DFT results

## (010)-oriented ordered Ga0.75Al0.25As surface [Cm], 4.1 Å thin film
PBE+D3(BJ) results
remark: doubtful: it includes the strain energy of another functional's geometry
γ_surf: 0.65 J/m2

## half-Heusler ZrPdSn, neutral Va_Sn, calculated in a cell of 24 atoms
HSE results
remark: doubtful: the step to a band edge, which was taken from another method's bands, may not hold here
computed occupied-unoccupied gap: 0.000 eV

## HgTe, (110) film, about 7 Å thick
PBEsol+D3(BJ) results
computed electronic band gap: 0.72 eV

## GeSiC2 [P-6m2], Al substituting for Ge, 1 in 9
r2SCAN+D3(BJ) results
cell length a: 3.141 Å
unit cell dimension c: 6.953 Å
average distance from the impurity site to the 3 nearest atoms: 1.892 Å
atomic volume change ΔΩ/Ω_0: -1.042 %

## ordered Sc0.8Al0.2N [C2/m]
PET-OMAD-S (machine-learned potential) results
V/N: 10.6 Å^3/atom

## ordered Mg0.75Zn0.25O [R-3m], neutral Mg_Zn, calculated in a cell of 32 atoms
GGA-PBE results
computed largest E_g near the Fermi energy: 3.594 eV
computed occupied-unoccupied gap: 3.594 eV

## B2 AgSc
GGA-PBEsol results
computed electronic band gap: 0.00 eV

## rock-salt TiC [Fm-3m], Hf_Ti, substituted fraction x = 1/16
SevenNet-l3i5 (machine-learned potential) results
substitution energy E_sub: 0.20 eV

## TiSnSe [P3m1]
DFT-LDA results
remark: doubtful: it includes the strain energy of another functional's geometry
formation enthalpy: -0.62 eV/atom

## (001)-oriented MgAg2 surface [Immm], 17.7 Å thin film
r²SCAN results
vacuum work function: 4.11 eV

## MgCd2Zn3O6 [R3], Sb substituting for Cd (site 2 of 2), 1 in 4
GGA-PBE results
cell length a: 5.965 Å
unit cell dimension c: 16.59 Å
average distance from the impurity site to the 4 nearest atoms: 2.141 Å
atomic volume change ΔΩ/Ω_0: 1.335 %

## (110)-oriented zinc-blende Si0.5Ge0.5 surface, H-passivated thin film, t = 4.0 Å
GGA-PBE results
nucleus-to-nucleus film thickness excluding hydrogen atoms: 1.920 Å
minimum interatomic distance excluding H atoms: 2.397 Å

## orthorhombic CrB, C_B, substituted fraction x = 1/12
GGA-PBE results
DOS near E_F (about ±0.4 eV): 0.679 states/eV per atom

## Ge5C3 [Pmm2]
GGA-PBEsol results
DOS near E_F (about ±0.4 eV): 0.112 states/eV per atom

## InTe [P63/mmc], 2D form, 2-layer-thick film
HSE06@PBE results
computed electronic band gap: 1.43 eV
expt.: InTe (P63/mmc): band gap = 2.1 eV (film, 1 layer, scanning tunnelling spectroscopy)

## HfTe2, neutral Va_Te in a sheet, calculated in a cell of 36 atoms
GGA-PBEsol results
vertical distance between the top and bottom atoms: 3.773 Å
average displacement of first-nearest-neighbor atoms away from the defect site: 0.400 Å
greatest distance moved by any host atom: 0.403 Å

## K4ZnAsP [R3m]
GGA-PBEsol results
m_e*: 0.25 m_0

## WSSe, neutral Va_S in a sheet, 36-atom supercell, elemental reference states
DFT-LDA results
remark: doubtful: it includes the strain energy of another functional's geometry
E_f: 3.77 eV

## tetragonal TlInTe2 [I4/mcm], Mg_Tl, substituted fraction x = 1/8
MACE-MPA-0 (machine-learned potential) results
substitution energy E_sub: -0.02 eV

## R8 Si
GGA-PBE results
V/N: 18.2 Å^3/atom
expt.: Si (Fd-3m): volume = 20.02 Å³/atom (300 K, diffraction)

## In3Ga2Te3Se2 [C2/m]
MACE-MPA-0 (machine-learned potential) results
formation enthalpy: -0.34 eV/atom

## Ba3Zr2Nb2O12 [R-3m]
SevenNet-l3i5 (machine-learned potential) results
isotropic shear modulus μ (Hill approximation): 90.65 GPa
Hill-averaged Young's modulus: 228.6 GPa
elastic stiffness constant C11: 274.2 GPa
elastic stiffness constant C12: 96.77 GPa
elastic stiffness constant C13: 108.5 GPa
elastic stiffness constant C33: 258.9 GPa

## (11-20)-oriented Sn3CGe2 surface [P3m1], 4.1 Å thin film
GGA-PBEsol results
γ_surf: 0.51 J/m2

## HfZr2Ti3H6 [Pm]
GGA-PBE results
mean nearest-neighbour (NN) distance of zirconium for a coordination number of 4: 2.022 Å
mean nearest-neighbour (NN) distance of hafnium for a coordination number of 4: 1.991 Å

## (010)-oriented ordered In0.5Ga0.5As surface [Cm], 6.3 Å thin film
GGA-PBE results
computed electronic band gap: 0.46 eV
expt.: In0.5Ga0.5As (alloy, F-43m): band gap = 0.72 eV (polycrystal, 300 K, direct, n = 5e16 to 2.5e18 cm-3, photoconductivity)

## (111)-oriented Au3Zn surface [Pm-3m], 11.6 Å thin film
GGA-PBEsol results
vacuum work function: 5.11 eV

## GaSe, neutral Va_Ga in a sheet, calculated in a cell of 36 atoms
DFT-LDA results
vacuum work function: 5.69 eV

## vacancy-ordered double perovskite Cs2ZrI6
PET-OMat-S (machine-learned potential) results
V/N: 48.3 Å^3/atom

## GaScO3 [R-3]
GGA-PBEsol results
bulk modulus: 201 GPa

## α-SnO [P4/nmm], sheet, 3 layers
vdW-DF-C09 results
ionization potential (IP): 4.21 eV
expt.: SnO (P4/nmm): ionisation energy = 4.65 eV (film, p-type, measured in air, photoelectron spectroscopy in air)

## Au2Ag [Immm], (010) surface, 8.2 Å film
DFT-LDA results
remark: doubtful: it includes the strain energy of another functional's geometry
γ_surf: 1.37 J/m2

## Mo3SSe5 [Cm], sheet, 1 layer
PBE+D3(BJ) results
computed lowest direct band-gap energy E_dir: 1.597 eV